Computed values

* ZnBeSe₂ (I4̄2d): DFT (r2SCAN) volume per atom 20 Å^3/atom
* AcS2 (P21/c): DFT (r2SCAN) volume per atom 26 Å^3/atom
* SrSnNbN₃ (Pbcn): DFT (r2SCAN) magnetization M 0.0 Bohr magnetons per atom
* TiTaMoAu (P4/nmm): DFT (r2SCAN) bulk modulus B_0 196 GPa
* GaGeCO₆ (P2₁/c): r2SCAN+rVV10 ΔH_f -1.6 eV atom⁻¹
* Sc₃ZrN₄ (P6₃/mmc): DFT (r2SCAN) maximum local magnetic moment 0.21 μ_B, magnetisation μ_0M 0.00 T, absolute spin polarisation at the Fermi level 0.00 %, energy advantage of parallel spin alignment over the best alternative arrangement -7 meV per magnetic atom
* Ag₂SeO₃ (P3̄): r2SCAN+rVV10 theoretical smallest direct gap 2.27 eV
* V₄Ni₅ (I4/mmm): DFT (r2SCAN) volume per atom 12 Å^3/atom
* Ga₈Si (P2/c): DFT (r2SCAN) ΔH_f 0.0 eV atom⁻¹
* YVI₅ (C2/m): r2SCAN+U+rVV10 ΔH_f -1.2 eV atom⁻¹
* SrSb₂ (P2₁/m): r2SCAN+rVV10 volume per atom 32 Å^3/atom
* Au2Se (P4/nmm), no spin: r2SCAN+rVV10 volume per atom 24 Å^3/atom
* Mn₆IrAl (Amm2): DFT (r2SCAN) volume per atom 14 Å^3/atom
* ScZnPS (P3m1): derived from r2SCAN+rVV10 and from the RPA on formation and cohesion (on r2SCAN's orbitals) −ΔH_f/V from the RPA 10.79 kJ/cm³
* FeInO₃ (R3m): DFT (r2SCAN) ΔH_f -1.7 eV atom⁻¹
* In₃AsS₆ (R3̄m): r2SCAN+rVV10 calculated density 4.43 g cm⁻³, decomposition energy ΔE_d (compound minus competing phases) 209 meV/atom, cohesive energy 3.36 eV atom⁻¹, electronic density of states at the Fermi level N(E_F) 0.37 per eV per atom
* K₃SrF₅ (P2₁/m): DFT (r2SCAN) calculated density 3.06 g cm⁻³, cohesive energy 4.29 eV atom⁻¹
* Si₂O₃F₂ (R3̄m): DFT (r2SCAN) magnetization M 0.0 Bohr magnetons per atom
* Rb₂TiNbSe₄ (P3m1): r2SCAN+rVV10 (remark: the magnetic order is undecided) maximum local magnetic moment 0.82 μ_B, magnetisation μ_0M 0.06 T, absolute spin polarisation at the Fermi level 98 %, energy advantage of parallel spin alignment over the best alternative arrangement 0.0 meV per magnetic atom
* ZnV₄S₈ (F4̄3m), double counting: fixed, bands: pbesol, kelvin: 600: PBEsol+DMFT at 600 K with a fixed double counting magnetic-ion contribution to the states at the poorer edge of the DMFT gap (0 if there is no gap or a wide band sets it) 0.00 %
* VCrCo₂Si₂ (P2₁/m): DFT (PBEsol) volume per atom 12 Å^3/atom
* YZrFe₃Al (P6₃mc), double counting: fixed, bands: pbesol, kelvin: 600: PBEsol+DMFT at 600 K with a fixed double counting, paramagnetic gap in the paramagnetic DMFT spectral function 0.0 eV, DMFT mass renormalization 2.96, linear specific-heat coefficient γ (DMFT, per f.u.) 140.1 mJ/(mol K²), largest persistent on-site moment along one axis in the paramagnetic DMFT solution 1.25 μ_B, maximum instantaneous local moment along a single axis (DMFT) 2.14 μ_B
* Ni₂B (P6₂22): DFT (r2SCAN) volume per atom 9 Å^3/atom [measured: Ni2B (I4/mcm): volume 8.82 Å³/atom (diffraction)]
* Sc₆Ge (P1̄): the learned potential PET-MAD, at its own relaxed structure and not DFT's V_0 (MLIP-relaxed structure) 23.17 Å^3/atom, formation energy from a machine learning potential at its own optimized geometries -0.288 eV atom⁻¹, ΔE_MLIP vs. competing phases (all phases MLIP-relaxed) 71 meV/atom
* LiCa6Ni3O12 (R32): DFT (r2SCAN) theoretical smallest direct gap 0.64 eV
* Cu₂(BO₃)(NO₃) (C2): r2SCAN+U ΔH_f -1.1 eV atom⁻¹
* SrNiN (Cmcm): DFT (r2SCAN) bulk modulus B_0 66 GPa
* Ga₇Ge₂ (C2/m): DFT (r2SCAN) magnetization M 0.0 Bohr magnetons per atom
* Ba₃NiTe₄ (P2₁/c): DFT (r2SCAN) ΔH_f -1.6 eV atom⁻¹
* Zn₂NiO₃ (P3̄m1): hybrid DFT (HSE06) volume per atom 10 Å^3/atom
* Tl₂UO₆ (Pbcn): r2SCAN+rVV10 volume per atom 14 Å^3/atom
* Ru₂Cu₃ (I4/mmm): DFT (r2SCAN) theoretical band-gap energy 0.0 eV